HSE06+D4 predicts that Zn3CaO4 [R3m, No. 160] has a computed VBM–CBM gap of 2.68 eV.

PBE gives LuLaS3 [P3m1, No. 156] a computed VBM–CBM gap of 2.08 eV.

r2SCAN+rVV10 predicts that Cu8NiPt3 [Pmmm, No. 47] (+0.75% uniaxial strain parallel to [100]) has a computed VBM–CBM gap of 0.00 eV.

revTPSS gives Si6C5Ge [Cm] (at 12 GPa) a computed VBM–CBM gap of 0.00 eV.

PBEsol predicts that GaTlTe2 [I4/mcm, No. 140] (remark: doubtful: the gap is so narrow that the bands may be crossed or inverted) has a computed VBM–CBM gap of 0.11 eV. Experiment gives it a band gap of 0.84 eV (thermal gap from electrical transport).

PBE predicts that HgMgAs2O7 [C2, No. 5] has a computed VBM–CBM gap of 1.72 eV.

PBEsol gives PdCo [P-6m2, No. 187] (+1.2% uniaxial strain parallel to [11-20]) a computed VBM–CBM gap of 0.00 eV. In the lab, unstrained Pd0.5Co0.5 (alloy) shows a band gap of 0 eV (metallic, no gap).

r²SCAN predicts that Sn3Sr2BaO9 [P4/mmm, No. 123] ((001) plane strained biaxially by -1.6%) has a computed VBM–CBM gap of 2.25 eV.